DFT results

formula, symmetry, system, theory, remark, result, experiment
CrSnO2, P6_3/mmc, +1.5% biaxial strain in the (11-20) plane, HISS, -, calculated band gap 0.00 eV, -
ZrNbSe4, P2/m, -, DFT-HSE06, doubtful: it includes the strain energy of another functional's geometry, formation energy -1.17 eV per atom, -
Ag2ScSn, P4/mmm, -, DFT-PBEsol, -, bulk modulus K 94 GPa, -
BaAu3Ag2, P6/mmm, -, DFT-r2SCAN, -, electronic density of states near the Fermi level (within about 0.2 eV) 0.506 states/eV per atom, -
ordered FeRh3Al0.5Ga1.5, I4mm, -, DFT-HSE06, -, formation energy -0.89 eV per atom, -
Y2O2Te, I4/mmm, at 10 GPa, DFT-PBEsol, -, "min. optical phonon freq. at Γ (imag. as negative) 107.6 cm^-1; average κL at 300 K 13.54 W m-1 K-1; basal-plane (⊥ c) lattice thermal conductivity at T = 300 K 16.13 W m-1 K-1; isotopically pure lattice thermal conductivity κ_pure at 300 K, averaged over x, y and z 14.05 W m-1 K-1", -
SrSc2TiO6, P-3m1, -, PET-OMat-S (machine-learned potential), -, bulk modulus K 134 GPa, -
AlGaSe3, Cc, -, DFT-PBEsol, -, static dielectric constant ε0 8.3, -
CdZrSeO6, P312, -, DFT-r2SCAN, -, V/N 12.4 Å³ per atom, -
TiS, P6_3/mmc, -1.6% biaxial strain in the (10-10) plane, DFT (LDA), -, V/N 13.7 Å³ per atom, unstrained TiS (P63/mmc): volume 15.18 Å³/atom (diffraction)
WVSiN, Pmm2, -, DFT-r2SCAN, -, V/N 12.1 Å³ per atom, -
GaAs, P4_2/mnm, "+3.6% biaxial strain in the (001) plane, other dimensions held", DFT-HSE06, -, calculated band gap 0.71 eV, "unstrained GaAs (sphalerite, F-43m): band gap 1.43 eV (at Γ)"